DFT results

| compound | symmetry | system | theory | remark | result | measured |
|---|---|---|---|---|---|---|
| tetragonal TiNbSr$_2$O$_6$ | #123 | sheared by +1.5% between the [110] and [001] axes | CHGNet 0.3.0 (machine-learned potential) | - | energy relative to the unstrained cell 0.459 meV/atom; shear stress 0.741 GPa | - |
| HfTi3Ge2Si6 | P2 | at 3 GPa | PET-OMAD-S (machine-learned potential) | - | volume 14.4 Å³/atom | - |
| stannite SnCdCu$_2$Se$_4$ | - | - | MACE-MPA-0 (machine-learned potential) | - | volume 25.4 Å³/atom | volume = 24.26 Å³/atom (diffraction) |
| orthorhombic Co$_3$Ni$_3$W$_2$ | #38 | - | DFT-PBE | doubtful: it includes the strain energy of another functional's geometry | energy of formation -0.06 eV/atom | - |
| Al4PAs3 | Amm2 | +5.4% shear strain between [001] and [010] | r2SCAN+rVV10 | - | energy relative to the unstrained cell 12.10 meV/atom; shear stress 3.244 GPa | - |
| Lu2Si2O7 | C2/m | +2.4% uniaxial strain along [100] | PBE0@PBE | - | calculated smallest direct gap 7.309 eV | unstrained Lu2Si2O7 (C2/m): optical gap = 7.15 eV (10 K, exciton peak in synchrotron VUV luminescence excitation) |
| Ba2HfZrO6 | Fm-3m | on the lattice of Ba2ZrTiO6 | DFT (LDA) | - | lowest optical phonon at the zone centre (negative if imaginary) -83.67 cm⁻¹ | - |
| orthorhombic ordered In$_{0.5}$Ga$_{0.5}$Te | #23 | (001)-plane biaxial strain: -0.8% | MACE-MPA-0 (machine-learned potential) | - | energy relative to the unstrained cell 0.600 meV/atom; mean in-plane stress, positive in tension -0.387 GPa | - |
| GaAl2As3 | P3m1 | -0.8% uniaxial strain along [1-100] | MS2 | - | volume 22.9 Å³/atom | - |
| trigonal Zn$_2$MgSe$_3$ | #156 | P = 2 GPa | vdW-DF-cx | - | calculated smallest direct gap 1.707 eV | - |
| orthorhombic Sn$_2$SiC | #25 | - | DFT-PBE | - | density of states within about 0.2 eV of the Fermi level 0.461 states/eV per atom; mean Fermi velocity 6.224 10⁵ m/s | - |
| CuPt-ordered In$_{0.5}$Ga$_{0.5}$Sb | - | - | PET-MAD-S 1.6 (machine-learned potential) | - | volume 32.0 Å³/atom | - |
| Hf2WTiO8 | C2/m | - | SCAN | - | calculated band gap 0.00 eV | - |
| NbW3CN3 | P3m1 | - | DFT-PBEsol | - | density of states within about 0.2 eV of the Fermi level 0.383 states/eV per atom | - |
| orthorhombic Zr$_2$FeRbO$_6$ | #38 | - | DFT-PBEsol | not the ground state | energy of formation -2.41 eV/atom | - |
| trigonal PbSi$_5$C$_5$Sn | #156 | P = 1 GPa | rev-vdW-DF2 | doubtful | density of states within about 0.4 eV of the Fermi level 0.132 states/eV per atom | - |